{"compound": "orthorhombic CoFeB", "space_group": "Amm2, No. 38", "method": "PET-OMat-S (machine-learned potential)", "bulk modulus [GPa]": 234}
{"compound": "hexagonal Al₂Co₂O₅", "space_group": "P6₃/mmc, No. 194", "method": "PBE+U", "volume [Å³ per atom]": 11}
{"compound": "sinoite (Si₂N₂O)", "system": "ε_biax = +2% in the (001) plane", "method": "PBEsol", "longest distance from Si to its first shell of neighbours [Å]": 1.751, "strain normal to the (001) plane [%]": -0.685}
{"compound": "B2 RuZr", "space_group": "Pm-3m, No. 221", "system": "pressure: 6 GPa", "method": "PBE", "volume [Å³ per atom]": 17, "experiment": "RuZr (Pm-3m) at ambient pressure: volume 17.21 Å³/atom (diffraction)"}
{"compound": "cubic InAl₃As₄", "space_group": "P-43m, No. 215", "system": "under uniaxial strain of +1% in the [110] direction", "method": "PBE", "density [g/cm³]": 4.112, "mean distance to the nearest neighbour [Å]": 2.513, "shortest distance from Al to its first shell of neighbours [Å]": 2.495, "longest distance from Al to its first shell of neighbours [Å]": 2.503, "mean transverse strain [%]": -0.249}
{"compound": "InAgBr2", "space_group": "R3m", "system": "at 3 GPa", "method": "PBEsol", "lattice constant a [Å]": 3.753, "lattice constant c [Å]": 27.39, "density [g/cm³]": 5.701, "mean distance to the nearest neighbour [Å]": 2.658, "shortest distance from Ag to its first shell of neighbours [Å]": 2.516, "longest distance from Ag to its first shell of neighbours [Å]": 2.641}
{"compound": "monoclinic TaHfGe₂Si₂", "space_group": "C2, No. 5", "method": "LDA", "density of states within about 0.2 eV of the Fermi level [states/eV per atom]": 0.287}
{"compound": "monoclinic WSnO₅", "space_group": "Pm, No. 6", "system": "ε_biax = +1.6% in the (001) plane", "method": "GW (G₀W₀@PBE)", "calculated smallest direct gap [eV]": 2.337}
{"compound": "tetragonal TiZrO₄", "space_group": "P-4m2, No. 115", "method": "r2SCAN", "formation energy [eV per atom]": -3.5, "experiment": "TiZrO4 (alloy, Pbcn): formation enthalpy -2024 kJ/mol, or -3.497 eV/atom (298 K, oxide-melt solution calorimetry)"}
{"compound": "tetragonal ZnCa₂O₂Cl₂", "space_group": "I4/mmm, No. 139", "method": "PBEsol", "lowest optical phonon at the zone centre (negative if imaginary) [cm⁻¹]": 99.99}
{"compound": "orthorhombic Cu₃Rh", "space_group": "Cmme, No. 67", "system": "pressure: 2 GPa", "method": "PBEsol", "lattice constant a [Å]": 2.653, "lattice constant b [Å]": 4.335, "lattice constant c [Å]": 16.98, "density [g/cm³]": 9.984, "mean distance to the nearest neighbour [Å]": 2.470, "shortest distance from Cu to its first shell of neighbours [Å]": 2.444}
{"compound": "CdZn2S3", "space_group": "P63mc", "method": "PBE", "volume [Å³ per atom]": 22}
{"compound": "rhombohedral RuV₂TiO₆", "space_group": "R3, No. 146", "system": "ε_biax = +0.5% in the (0001) plane", "method": "MACE-MPA-0 (machine-learned potential)", "volume [Å³ per atom]": 11}
{"compound": "orthorhombic ZnNiPd₂", "space_group": "Pmm2, No. 25", "method": "SevenNet-0 (machine-learned potential)", "shear modulus (Hill average) [GPa]": 39.38, "Young's modulus (Hill average) [GPa]": 109.4, "Poisson's ratio (Hill average)": 0.389, "longitudinal speed of sound in a polycrystal [km/s]": 4.665, "transverse speed of sound in a polycrystal [km/s]": 1.986, "elastic Debye temperature [K]": 277.2}
{"compound": "InGa4Al3N8", "space_group": "Cm", "method": "PBE", "lattice constant a [Å]": 11.87, "lattice constant b [Å]": 3.222, "lattice constant c [Å]": 11.20, "density [g/cm³]": 5.151, "mean distance to the nearest neighbour [Å]": 1.942, "β of the conventional cell [°]": 117.9}
{"compound": "rhombohedral Cu₃InO₂", "space_group": "R-3m, No. 166", "system": "ε_biax = +1.6% in the (0001) plane", "method": "PBE+D3(BJ)", "density of states within about 0.2 eV of the Fermi level [states/eV per atom]": 0.062}
{"compound": "Li2PbNb2O7", "space_group": "I4/mmm", "method": "MACE-MPA-0 (machine-learned potential)", "volume [Å³ per atom]": 12}
{"compound": "orthorhombic MoWO₆", "space_group": "Pmm2, No. 25", "method": "LDA", "formation energy [eV per atom]": -2.4}
{"compound": "trigonal ZrAlN₂", "space_group": "P-3m1, No. 164", "method": "vdW-DF-C09", "formation energy [eV per atom]": -1.6}
{"compound": "wurtzite SiGe", "system": "under uniaxial strain of +1% in the [1-100] direction", "method": "PBE", "lowest optical phonon at the zone centre (negative if imaginary) [cm⁻¹]": 69.38}
{"compound": "monoclinic Al₈C₃Si₃", "space_group": "Cm, No. 8", "system": "ε_biax = -2% in the (001) plane", "method": "PBE", "volume [Å³ per atom]": 15}
{"compound": "hexagonal Be₄CuAs₃", "space_group": "P-6m2, No. 187", "method": "PET-OMat-S (machine-learned potential)", "volume [Å³ per atom]": 15}
{"compound": "rock-salt RbCl", "space_group": "Fm-3m, No. 225", "method": "PBEsol", "remark": "without LO-TO splitting", "highest zone-center phonon [cm⁻¹]": 114, "experiment": "RbCl (Fm-3m): highest zone-centre phonon 118 cm⁻¹ (film, far-infrared transmission)"}
{"compound": "Ti2Sn2S7Se", "space_group": "P3m1", "system": "+0.8% uniaxial strain along [1-100]", "method": "PET-OMat-S+D3(BJ) (machine-learned potential)", "remark": "doubtful: the cells may differ in a second way, such as a distortion that only some of them made, so their differences needn't come from the stated change", "energy relative to the unstrained cell [meV/atom]": 0.485, "uniaxial stress, positive in tension [GPa]": 0.920}
{"compound": "full-Heusler Ru₂MnSi", "system": "ε_biax = +3% in the (001) plane", "method": "RPBE", "calculated band gap [eV]": 0.0}
{"compound": "monoclinic Zn₅CdS₃Se₃", "space_group": "Cm, No. 8", "system": "ε_biax = -1.5% in the (001) plane", "method": "PBEsol", "calculated smallest direct gap [eV]": 1.363}
{"compound": "orthorhombic Ga₂Ni₂ZrSr", "space_group": "Imm2, No. 44", "system": "pressure: 0.5 GPa", "method": "r2SCAN", "density of states within about 0.2 eV of the Fermi level [states/eV per atom]": 0.691}
{"compound": "trigonal VSiC₂", "space_group": "P3m1, No. 156", "method": "PET-OMat-S (machine-learned potential)", "elastic constant C44 [GPa]": 42.49}
{"compound": "monoclinic Cd₄S₂SeTe", "space_group": "Cm, No. 8", "system": "ε_biax = -1% in the (001) plane", "method": "PET-OMat-S (machine-learned potential)", "volume [Å³ per atom]": 29}
{"compound": "Mo2SeTe3", "system": "sheet, -1% uniaxial strain along a shortest lattice vector", "method": "PBEsol", "calculated band gap [eV]": 1.2}
{"compound": "rhombohedral Co₈NbTa₂Ti", "space_group": "R3m, No. 160", "method": "PBEsol", "magnetic moment [μB per atom]": 0.1}
{"compound": "hexagonal Sn₃Si", "space_group": "P6₃mc, No. 186", "method": "PET-OMat-S (machine-learned potential)", "volume [Å³ per atom]": 32}